HfSi (hafnium monosilicide) (Fm-3m, no. 225)
functional: MACE-MPA-0 (machine-learned potential)
E_f: -0.57 eV atom⁻¹
lab value: HfSi (Pnma): formation enthalpy = -142.26 kJ/mol

Sr2Pt4Si3 (I-4m2, no. 119), -3% (100) biaxial strain
functional: r2SCAN-L
refractive index at a wavelength of 193 nm: 1.482
Im(ñ) at 193 nm: 1.521

HfTa2VO8 (C222, no. 21)
functional: DFT-LDA
electronic density of states near the Fermi level (within about 0.4 eV): 0.369 states/eV per atom
near-E_F spin polarization: 84.18 %
largest single-site spin moment (m_max): 1.860 μB

HfPt2Ni (I4/mmm, no. 139)
functional: GAM
c13: 152.1 GPa
c33: 272.7 GPa
c44: 126.0 GPa
ν_H: 0.286
polycrystalline longitudinal sound velocity: 4.289 km s⁻¹
transverse sound velocity v_t of the polycrystalline aggregate: 2.347 km s⁻¹

Sr2PdGa3 (P6_3/mmc, no. 194)
functional: PET-MAD-S 1.6 (machine-learned potential)
lowest ω_opt(Γ) (< 0 if imaginary): 67.09 1/cm

As2Sb2Se3Te3 (P2/m)
functional: r2SCAN+D3(BJ)
E_f: -0.10 eV atom⁻¹

V2MoSn (Ama2), +0.75% biaxial strain in the (010) plane
functional: DFT (PBEsol)
computed energy band gap: 0.00 eV

YbAu3B2 (P6/mmm, no. 191)
functional: DFT (PBEsol)
Voigt–Reuss–Hill shear modulus: 50.28 GPa
polycrystalline Young's modulus (Hill): 135.9 GPa
c11: 201.3 GPa
c12: 119.4 GPa
c13: 127.3 GPa
c33: 231.7 GPa

Ga2Al2BAs5 (R3m, no. 160)
functional: r2SCAN meta-GGA
hole eff. mass (directional harmonic avg.): 0.149 m_e

Zr4CoNi (I422, no. 97)
functional: DFT (PBEsol)
cell volume per atom: 17.6 Å³/atom

CdBr2 (cadmium dibromide) (I-42d, no. 122)
functional: DD-r2SCANH
computed minimum direct band gap: 5.038 eV
lab value: CdBr2 (R-3m): band gap = 4.47 eV

Ir12Co2Ni (I4/m, no. 87), +1.6% (001) biaxial strain
functional: PBEsol+DMFT
long-time d-shell moment in the paramagnet (maximum over sites): 0.559 μB
largest instantaneous d-electron local moment: 1.585 μB
quasiparticle mass renormalization: 1.278

ZrTi5AlSb2 (Amm2, no. 38)
functional: DFT-LDA
remark: doubtful: it includes the strain energy of another functional's geometry
E_f: -0.41 eV atom⁻¹

tetragonal tungstia (P4/ncc, no. 130), [100] axis strained uniaxially by +1.2%
functional: SevenNet-l3i5 (machine-learned potential)
cell volume per atom: 14.5 Å³/atom
lab value: unstrained WO3 (P4/ncc): volume = 13.74 Å³/atom (diffraction)

CsTl2OCl (P4/mbm)
functional: PBEsol+D3
electronic density of states near the Fermi level (within about 0.4 eV): 0.122 states/eV per atom

ordered Si0.375Ge0.625O2 (P1, no. 1), 1.5 GPa
functional: PBEsol+D3
computed minimum direct band gap: 4.015 eV

Ag3Cd2BiO6 (C2/m, no. 12)
functional: MACE-MPA-0 (machine-learned potential)
bulk modulus B: 83 GPa

Na3ClI2 (Imm2)
functional: DFT (PBEsol)
cell volume per atom: 38.4 Å³/atom

K2NiF4-type Sr2FeO4, spin-parallel state
functional: DFT (PBEsol)
lattice parameter a: 3.796 angstrom
lattice parameter c: 12.30 angstrom
density: 5.528 g/cm³
mean nearest-neighbor separation: 2.071 angstrom
lab value: Sr2FeO4 (I4/mmm): a = 3.863, c = 12.391 Å (300 K, synchrotron powder X-ray diffraction)

Hg3Zn4Te7 (R3m, no. 160), R3m-ordered, unlike-pair fraction 43%
functional: Stillinger-Weber (force field)
cell volume per atom: 30.5 Å³/atom

NiPtF6 (R-3)
functional: DFT (PBEsol)
lattice parameter a: 4.913 angstrom
lattice parameter c: 13.56 angstrom
density: 6.461 g/cm³
mean nearest-neighbor separation: 1.954 angstrom
lab value: a = 4.94, c = 13.69 Å (LiSbF6 type, powder), density = 6.35 g/cm³ (LiSbF6 type, powder)

Ta4BC (P4/mbm)
functional: r2SCAN meta-GGA
cell volume per atom: 13.2 Å³/atom

CaY2O4 (Fd-3m, no. 227)
functional: HSE06 hybrid DFT
computed energy band gap: 5.90 eV

CuInSiTe4 (I-4)
functional: r2SCAN meta-GGA
c13: 27.21 GPa
c33: 45.32 GPa
c44: 26.40 GPa
ν_H: 0.266
polycrystalline longitudinal sound velocity: 3.205 km s⁻¹
transverse sound velocity v_t of the polycrystalline aggregate: 1.809 km s⁻¹

Ti6ZnBi2 (P-62m, no. 189)
functional: SevenNet-0 (machine-learned potential)
remark: without LO-TO splitting
top zone-centre optical mode: 269 1/cm

Mg3Y2CuAu (C2, no. 5), Amm2 atomic arrangement
functional: SevenNet-l3i5 (machine-learned potential)
cell volume per atom: 23.7 Å³/atom

GaAs (gallium monoarsenide) (Cmcm, no. 63)
functional: PET-MAD-S 1.6 (machine-learned potential)
remark: doubtful
E_f: -0.03 eV atom⁻¹
lab value: GaAs (F-43m): formation enthalpy = -71 kJ/mol (298 K)

ordered CoAl0.5In0.5O4 (P-1, no. 2), magnetic moments reversed on every other (010) plane
functional: r2SCAN meta-GGA
electronic density of states near the Fermi level (within about 0.4 eV): 0.383 states/eV per atom
largest single-site spin moment (m_max): 1.169 μB
ΔE vs. the FM-initialized calculation: 131.4 meV per Co atom

ordered Zr0.5Ti2.5C2 (P3m1, no. 156)
functional: MACE-MPA-0 (machine-learned potential)
lowest ω_opt(Γ) (< 0 if imaginary): -50.48 1/cm

Au2SiO3 (P2_1/m, no. 11)
functional: GAM
remark: doubtful: it includes the strain energy of another functional's geometry
E_f: -0.99 eV atom⁻¹

Cd3PrBi2 (P-3m1, no. 164)
functional: MACE-MPA-0 (machine-learned potential)
E_f: -0.26 eV atom⁻¹

PdTe (F-43m)
functional: HSE06 hybrid DFT
computed energy band gap: 0.00 eV
lab value: PdTe (NiAs type, P63/mmc): band gap = 0 eV (a metal, no gap)